Simulation summary

With PBEsol, we obtain for MgCdZn2O4 (space group R3m, #160) a length of lattice vector a of 3.291 Å, a unit cell dimension c of 32.85 Å, a mass density of 5.359 g/cm^3 and a mean nearest-neighbour distance of 1.988 Å.
Calculations on antimony telluride (space group R-3m, #166) (under biaxial strain of -1.5% in the (0001) plane) with PBE+D3(BJ) yield a length of lattice vector a of 4.208 Å, a unit cell dimension c of 30.36 Å, a mass density of 6.702 g/cm^3, a mean nearest-neighbour distance of 3.021 Å, a minimum first-shell distance around Sb of 2.992 Å and a maximum first-shell bond length around antimony of 3.138 Å. In the lab, unstrained Sb2Te3 (R-3m) shows a = 4.269, c = 30.479 Å (powder, 300 K, XRD Rietveld refinement). In the lab, unstrained Sb2Te3 (trigonal, R-3m) shows a density of 6.47 g/cm³.
Calculations on Hf2ZrNbO8 (space group P-4m2, #115) (under biaxial strain of -1% in the (110) plane) with PBEsol yield a length of lattice vector a of 3.547 Å, a unit cell dimension c of 10.09 Å, a mass density of 8.753 g/cm^3, a mean nearest-neighbour distance of 2.058 Å, a minimum first-shell distance around O of 2.040 Å and a maximum first-shell bond length around oxygen of 2.575 Å.
With PBE+D3(BJ), we obtain for β-Bi2Pd a length of lattice vector a of 3.374 Å, a unit cell dimension c of 12.68 Å, a mass density of 12.07 g/cm^3, a mean nearest-neighbour distance of 2.967 Å, a minimum first-shell distance around Bi of 2.967 Å and a maximum first-shell bond length around bismuth of 2.967 Å. As measured, it has a = 3.37, c = 12.96 Å (powder X-ray diffraction) and a density of 11.87 g/cm³ (β, X-ray density).
With PBEsol, we obtain for HgZn3S4 (space group Cm, #8) a length of lattice vector a of 14.39 Å, a unit cell dimension b of 3.857 Å, a unit cell dimension c of 6.718 Å, a mass density of 5.274 g/cm^3, a mean nearest-neighbour distance of 2.346 Å and a lattice angle β of the conventional cell of 117.5 °.
With rev-vdW-DF2, we obtain for CdCl2-type CoCl2 (space group R-3m) (-0.75% biaxial strain in the (0001) plane) a length of lattice vector a of 3.451 Å, a unit cell dimension c of 17.22 Å, a mass density of 3.641 g/cm^3, a mean nearest-neighbour distance of 2.409 Å, a minimum first-shell distance around Cl of 2.409 Å and a maximum first-shell bond length around chlorine of 2.409 Å. Experimentally, unstrained CoCl2 (CdCl2 type, R-3m) has a = 3.544 Å. Experimentally, unstrained CoCl2 (hexagonal, R-3m) has a density of 3.356 g/cm³ (298 K).
Calculations on Rb2FBr (space group P4/mbm, #127) (P = 8 GPa) with PBE yield a length of lattice vector a of 7.236 Å, a unit cell dimension c of 3.672 Å, a mass density of 4.661 g/cm^3, a mean nearest-neighbour distance of 2.792 Å, a minimum first-shell distance around F of 2.651 Å and a maximum first-shell bond length around fluorine of 2.651 Å.
Calculations on K3GdO3 (space group C2/m, #12) with PBE+U yield a length of lattice vector a of 7.511 Å, a unit cell dimension b of 12.24 Å, a unit cell dimension c of 7.067 Å and a lattice angle β of the conventional cell of 96.40 °.
Calculations on GeReSe4 (space group P3m1) (at 0.5 GPa) with rev-vdW-DF2 yield a length of lattice vector a of 3.556 Å, a unit cell dimension c of 11.74 Å, a mass density of 7.427 g/cm^3, a mean nearest-neighbour distance of 2.553 Å and a mean distance d_avg of the 6 nearest atoms from the Ge site of 2.561 Å.
With PBEsol, we obtain for BST50 (space group Amm2, #38) (under biaxial strain of -0.5% in the (010) plane) a length of lattice vector a of 7.807 Å, a unit cell dimension b of 5.602 Å, a unit cell dimension c of 5.573 Å, a mass density of 5.678 g/cm^3, a mean nearest-neighbour distance of 2.062 Å and a minimum first-shell distance around Ti of 1.886 Å.
With PBEsol, we obtain for β-ditantalum nitride a length of lattice vector a of 5.267 Å, a unit cell dimension c of 4.917 Å, a mass density of 15.86 g/cm^3 and a mean nearest-neighbour distance of 2.138 Å. As measured, it has a = 5.285, c = 4.919 Å. As measured, Ta2N (phase not stated) has a density of 15.46 g/cm³ (300 K).
With PBEsol, we obtain for Sr3AsSb (space group Pm-3m, #221) (P = 1 GPa) a length of lattice vector a of 5.700 Å, a mass density of 4.121 g/cm^3, a mean nearest-neighbour distance of 3.086 Å, a minimum first-shell distance around Sb of 4.030 Å, a maximum first-shell bond length around antimony of 4.030 Å and a (V − V0)/V0 of -2.915 %.
With PBE, we obtain for Mo6Fe7Co4C5 (space group C2/m) a length of lattice vector a of 10.95 Å, a unit cell dimension b of 7.639 Å, a unit cell dimension c of 6.532 Å and a lattice angle β of the conventional cell of 120.7 °.
With PBEsol, we obtain for Cu2HfGeO6 (space group R3, #146) (P = 4 GPa) a length of lattice vector a of 5.039 Å, a unit cell dimension c of 13.83 Å, a mass density of 7.768 g/cm^3 and a mean nearest-neighbour distance of 1.936 Å.
With PBE, we obtain for CrNbO4 (space group Cmmm) (+1.5% uniaxial strain along [010]) a length of lattice vector a of 6.517 Å, a unit cell dimension b of 6.729 Å, a unit cell dimension c of 3.041 Å, a mass density of 5.201 g/cm^3, a mean nearest-neighbour distance of 1.994 Å and a minimum first-shell distance around Nb of 1.988 Å.
Calculations on NbZrSi2O8 (space group I-4m2, #119) (under biaxial strain of +3% in the (110) plane) with PBEsol yield a length of lattice vector a of 6.568 Å, a unit cell dimension c of 6.102 Å, a mass density of 4.658 g/cm^3, a mean nearest-neighbour distance of 1.725 Å, a minimum first-shell distance around Zr of 2.132 Å and a maximum first-shell bond length around zirconium of 2.287 Å.
With PBEsol, we obtain for InGaAlP3 (space group P3m1, #156) (under biaxial strain of +2.25% in the (11-20) plane) a length of lattice vector a of 4.008 Å, a unit cell dimension c of 19.85 Å, a mass density of 3.728 g/cm^3, a mean nearest-neighbour distance of 2.413 Å, a minimum first-shell distance around Ga of 2.381 Å and a maximum first-shell bond length around gallium of 2.447 Å.
With rVV10, we obtain for ZnO (space group P4/mmm) (+2.4% biaxial strain in the (001) plane) a length of lattice vector a of 2.929 Å, a unit cell dimension c of 3.527 Å, a mass density of 4.467 g/cm^3, a mean nearest-neighbour distance of 2.071 Å, a minimum first-shell distance around Zn of 2.071 Å and a maximum first-shell bond length around zinc of 2.071 Å. Experiment gives unstrained ZnO (wurtzite, P63mc) a density of 5.7 g/cm³ (300 K).
Calculations on SnGeSi2O8 (space group Immm) (at 9 GPa) with PBEsol yield a length of lattice vector a of 5.710 Å, a unit cell dimension b of 6.077 Å, a unit cell dimension c of 6.222 Å, a mass density of 5.776 g/cm^3, a mean nearest-neighbour distance of 1.806 Å and a minimum first-shell distance around O of 1.758 Å.
Calculations on CdSn2O5 (space group Cmcm, #63) with PBE yield a length of lattice vector a of 3.979 Å, a unit cell dimension b of 10.86 Å, a unit cell dimension c of 10.84 Å, a mass density of 6.094 g/cm^3, a mean nearest-neighbour distance of 2.077 Å and a minimum first-shell distance around Cd of 2.170 Å.
Calculations on Mg2CdPI2Cl (space group P4/mmm, #123) (uniaxial strain ε = -2% along [001]) with PBE yield a length of lattice vector a of 5.704 Å, a unit cell dimension c of 5.733 Å, a mass density of 4.284 g/cm^3, a mean nearest-neighbour distance of 2.852 Å, a minimum first-shell distance around Cl of 2.852 Å and a maximum first-shell bond length around chlorine of 2.852 Å.
With rev-vdW-DF2, we obtain for SnGe3S2Se2 (space group Pm, #6) (under biaxial strain of -0.8% in the (001) plane) a length of lattice vector a of 4.414 Å, a unit cell dimension b of 3.817 Å, a unit cell dimension c of 10.96 Å, a mass density of 5.026 g/cm^3, a mean nearest-neighbour distance of 2.533 Å and a minimum first-shell distance around Sn of 2.671 Å.
With PBE, we obtain for a sheet of HfZrS4 a length of lattice vector a of 3.675 Å, a unit cell dimension b of 6.362 Å, a mean nearest-neighbour distance of 2.562 Å, a height difference Δz between the highest and lowest atoms of 2.894 Å, a minimum first-shell distance around S of 2.558 Å and a maximum first-shell bond length around sulfur of 2.576 Å.
Calculations on NaBi (space group P4/mmm, #123) with PBEsol yield a length of lattice vector a of 3.364 Å, a unit cell dimension c of 4.897 Å, a mass density of 6.950 g/cm^3 and a mean nearest-neighbour distance of 3.364 Å. When it is measured, a = 3.47, c = 4.81 Å (NaBi type) and the density is 6.65 g/cm³ (X-ray).